Q: What does GGA-PBEsol give for Ag1 Ge1 Sn1 in F4̄3m (remark: without LO-TO splitting)?
A: The highest phonon wavenumber at q = 0 (without LO–TO splitting) is 137 cm^-1.

Task: estimate the GGA-PBEsol result for MgYCuGa in F-43m (remark: without LO-TO splitting).
Answer: highest phonon wavenumber at q = 0 (without LO–TO splitting) 231 cm^-1

Q: What does GGA-PBEsol give for Ir5 Mo1 in Cmmm (pressurized to 16 GPa) (remark: without LO-TO splitting)?
A: The highest phonon wavenumber at q = 0 (without LO–TO splitting) is 251 cm^-1.

Task: estimate the r²SCAN result for anticotunnite Li₂O (+2.4% equibiaxial strain in (001)) (remark: without LO-TO splitting).
Answer: highest phonon wavenumber at q = 0 (without LO–TO splitting) 672 cm^-1
As measured, unstrained Li2O (antifluorite, Fm-3m) has a highest zone-centre phonon of 520 cm⁻¹ (powder, Raman spectroscopy).

Q: What does r²SCAN give for Au1 Cl1 Cs3 I2 K1 in Pm (keeping the Cs₃RbAuI₂Cl lattice) (remark: without LO-TO splitting)?
A: The highest phonon wavenumber at q = 0 (without LO–TO splitting) is 110 cm^-1.

Q: What does r²SCAN give for C5 Cr1 Si3 Ti1 in P3m1 (+1% biaxial (0001) strain at constant perpendicular cell length) (remark: without LO-TO splitting)?
A: The highest phonon wavenumber at q = 0 (without LO–TO splitting) is 814 cm^-1.

Task: estimate the GGA-PBEsol result for In4AlPSb4 in R3m (on the lattice of Ga4AlPSb4) (remark: without LO-TO splitting).
Answer: highest phonon wavenumber at q = 0 (without LO–TO splitting) 367 cm^-1

Q: What does GGA-PBEsol give for ordered InP₀.₆As₀.₂Sb₀.₂ in Cm (+2.25% equibiaxial strain in (001)) (remark: without LO-TO splitting)?
A: The highest phonon wavenumber at q = 0 (without LO–TO splitting) is 309 cm^-1.

Q: What does GGA-PBEsol give for N1 Nb2 in P4₂/mnm (remark: without LO-TO splitting)?
A: The highest phonon wavenumber at q = 0 (without LO–TO splitting) is 626 cm^-1.

Q: What does PET-OMAD-S+D3(BJ) (machine-learned potential) give for Hf2 S2 Se4 Sn1 in P3m1 (+3% equibiaxial strain in (0001)) (remark: without LO-TO splitting)?
A: The highest phonon wavenumber at q = 0 (without LO–TO splitting) is 312 cm^-1.

Q: What does SevenNet-0 (machine-learned potential) give for Ag1 Cu1 F6 in R3̄ (+1.2% equibiaxial strain in (112̄0)) (remark: without LO-TO splitting)?
A: The highest phonon wavenumber at q = 0 (without LO–TO splitting) is 403 cm^-1.

Q: What does GGA-PBEsol give for Mg1 O3 Zn2 in P3m1 (+1.5% equibiaxial strain in (0001)) (remark: without LO-TO splitting)?
A: The highest phonon wavenumber at q = 0 (without LO–TO splitting) is 570 cm^-1.

Q: What does PET-OMat-S (machine-learned potential) give for B1 Ga2 In1 P4 in R3m (remark: without LO-TO splitting)?
A: The highest phonon wavenumber at q = 0 (without LO–TO splitting) is 707 cm^-1.

Q: What does HSE06+D3(BJ) give for AlSe in R-3m (remark: without LO-TO splitting)?
A: The highest phonon wavenumber at q = 0 (without LO–TO splitting) is 480 cm^-1.

Q: What does HSE give for Mo3 Nb2 Ta1 in P4/mmm (remark: without LO-TO splitting)?
A: The highest phonon wavenumber at q = 0 (without LO–TO splitting) is 261 cm^-1.

Q: What does SevenNet-0 (machine-learned potential) give for Ba1 O6 Pd1 Sb1 in P312 (remark: without LO-TO splitting)?
A: The highest phonon wavenumber at q = 0 (without LO–TO splitting) is 580 cm^-1.

Task: estimate the HSE result for C2 Ge1 Pb5 in P3m1 (remark: without LO-TO splitting).
Answer: highest phonon wavenumber at q = 0 (without LO–TO splitting) 700 cm^-1

Q: What does rVV10 give for Se2 Te1 in C2 (-1% [010] uniaxial strain) (remark: doubtful: it relaxed to a cell whose proportions differ from the given one's by over 8%; without LO-TO splitting)?
A: The highest phonon wavenumber at q = 0 (without LO–TO splitting) is 165 cm^-1.

Task: estimate the rVV10 result for Cl6 Mg1 V2 in C2/m (remark: not the ground state; without LO-TO splitting).
Answer: highest phonon wavenumber at q = 0 (without LO–TO splitting) 312 cm^-1

Task: estimate the r²SCAN result for Au1 Bi1 O8 W2 in P1̄ (remark: without LO-TO splitting).
Answer: highest phonon wavenumber at q = 0 (without LO–TO splitting) 910 cm^-1

Task: estimate the HSE result for ordered Ru₂CS₀.₅Se₀.₅ in P6̄m2 (remark: without LO-TO splitting).
Answer: highest phonon wavenumber at q = 0 (without LO–TO splitting) 434 cm^-1

Task: estimate the GGA-PBEsol result for Al1 Pt6 Ta1 in P4/mmm (remark: without LO-TO splitting).
Answer: highest phonon wavenumber at q = 0 (without LO–TO splitting) 242 cm^-1

Q: What does EAM (force field) give for Ag1 Ti4 in I4/mmm ([100], [001] shear strain component = +3%) (remark: without LO-TO splitting)?
A: The highest phonon wavenumber at q = 0 (without LO–TO splitting) is 273 cm^-1.

Q: What does SevenNet-l3i5 (machine-learned potential) give for Ti2PdIn in P4/mmm (remark: without LO-TO splitting)?
A: The highest phonon wavenumber at q = 0 (without LO–TO splitting) is 224 cm^-1.

Task: estimate the HSE result for AlB2-type VB₂ (remark: without LO-TO splitting).
Answer: highest phonon wavenumber at q = 0 (without LO–TO splitting) 958 cm^-1

Task: estimate the PET-MAD-S 1.6 (machine-learned potential) result for Bi1 Nb1 O4 in I4₁/a (remark: without LO-TO splitting).
Answer: highest phonon wavenumber at q = 0 (without LO–TO splitting) 758 cm^-1
When Bi1 Nb1 O4 (Pnna) is measured, the highest zone-centre phonon is 894 cm⁻¹ (powder, Raman scattering at room temperature).

Q: What does r²SCAN give for In1 O2 V1 in R3̄m (remark: without LO-TO splitting)?
A: The highest phonon wavenumber at q = 0 (without LO–TO splitting) is 502 cm^-1.

Task: estimate the r²SCAN result for Ruddlesden–Popper Sr₄Ti₃O₁₀ (-1% equibiaxial strain in (001)) (remark: without LO-TO splitting).
Answer: highest phonon wavenumber at q = 0 (without LO–TO splitting) 725 cm^-1

Q: What does r²SCAN give for As1 Au1 Pb1 in P3m1 (keeping the AuSbAs lattice) (remark: without LO-TO splitting)?
A: The highest phonon wavenumber at q = 0 (without LO–TO splitting) is 165 cm^-1.

Task: estimate the GGA-PBEsol result for Ga2SiSe in I-42d (+0.5% biaxial strain in the (100) plane) (remark: without LO-TO splitting).
Answer: highest phonon wavenumber at q = 0 (without LO–TO splitting) 401 cm^-1

Task: estimate the GGA-PBEsol result for Ga1 Se2 Y3 in Immm (+1% equibiaxial strain in (001)) (remark: without LO-TO splitting).
Answer: highest phonon wavenumber at q = 0 (without LO–TO splitting) 209 cm^-1

Task: estimate the r²SCAN result for B2 P1 Sb1 in R3m (remark: without LO-TO splitting).
Answer: highest phonon wavenumber at q = 0 (without LO–TO splitting) 782 cm^-1